SrHfSi3O9 (P-6c2, no. 188) was studied in MACE-MPA-0 (machine-learned potential), where its bulk elastic modulus equals 103 GPa.
3C-BaRuO$_{3}$ was studied in DFT (PBE), where its bulk elastic modulus equals 148 GPa.
Within DFT (PBEsol), rock-salt YSe is found to have a bulk elastic modulus of 88 GPa. Experimentally, it has a bulk modulus of 82 GPa (powder, high-pressure energy-dispersive XRD).
Within PET-OMat-S (machine-learned potential), HfZrMo$_{2}$N$_{4}$ (C2) is found to have a bulk elastic modulus of 277 GPa.
BaCaSn$_{2}$O$_{6}$ (P4/mmm) was studied in rigid-ion Morse (force field), where its bulk elastic modulus equals 156 GPa.
chalcopyrite MgSnAs2 (I-42d) was studied in DFT (PBEsol), where its bulk elastic modulus equals 51 GPa.
Within r2SCAN meta-GGA, cubic CsGeCl3 (Pm-3m) is found to have a bulk elastic modulus of 31 GPa.
Sn$_{2}$GeS$_{3}$ (P$\bar{3}$m1) was studied in PET-OMAD-S (machine-learned potential), where its bulk elastic modulus equals 63 GPa.
TaNb3C4 (P-6m2) was studied in MACE-MPA-0 (machine-learned potential), where its bulk elastic modulus equals 307 GPa.
scacchite (MnCl2) (R-3m) was studied in vdW-DF-C09 (remark: not the ground state), where its bulk elastic modulus equals 30 GPa. Measurements on it find a bulk modulus of 17.8 GPa.
Within DFT-LDA, Ge$_{3}$S$_{2}$Te (P$\bar{3}$m1) is found to have a bulk elastic modulus of 69 GPa.
Within PET-OMAD-S (machine-learned potential), ordered Sn$_{0.125}$Si$_{0.875}$C (Pm) is found to have a bulk elastic modulus of 201 GPa.
cubic CdSe (F$\bar{4}$3m) was studied in DFT (PBEsol), where its bulk elastic modulus equals 52 GPa. As measured, CdSe (P63mc) has a bulk modulus of 53 GPa.
TiTaSi$_{2}$ (P$\bar{6}$m2) was studied in DFT (PBEsol), where its bulk elastic modulus equals 170 GPa.
Within DFT (PBEsol), CsPbClI$_{2}$ (Pmmm) is found to have a bulk elastic modulus of 18 GPa.
ZrCoAs (F$\bar{4}$3m) was studied in DFT (PBE), where its bulk elastic modulus equals 152 GPa.
Within DFT (PBE), rock-salt InN (Fm$\bar{3}$m) (under 3 GPa) is found to have a bulk elastic modulus of 173 GPa. In the lab, InN (rock-salt, Fm-3m) shows a bulk modulus of 163 GPa (high-pressure phase, zero-pressure value, energy-dispersive XRD).
CoNi$_{3}$GeSi$_{3}$ (Pm) was studied in MACE-MPA-0 (machine-learned potential), where its bulk elastic modulus equals 161 GPa.
Within PET-OMAD-S (machine-learned potential), Sn2Si3CGe4 (R3m) is found to have a bulk elastic modulus of 70 GPa.
Within MACE-MPA-0 (machine-learned potential), RuCoAl$_{2}$ (I4/mmm) is found to have a bulk elastic modulus of 196 GPa.
Within SevenNet-0 (machine-learned potential), ZnO is found to have a bulk elastic modulus of 134 GPa. As measured, it has a bulk modulus of 142.4 GPa (wurtzite).
Ni$_{4}$Bi$_{3}$Sb (P$\bar{3}$m1) (ordered P$\bar{3}$m1 structure with 50% unlike-atom pairs) was studied in MACE-MPA-0 (machine-learned potential), where its bulk elastic modulus equals 92 GPa.
Within PET-OMAD-S+D3(BJ) (machine-learned potential), CuCaP (P$\bar{6}$2m) is found to have a bulk elastic modulus of 97 GPa.
Within vdW-DF-cx, Te (Pm$\bar{3}$m) is found to have a bulk elastic modulus of 54 GPa. When Te (P3121) is measured, the bulk modulus is 23 GPa (298 K).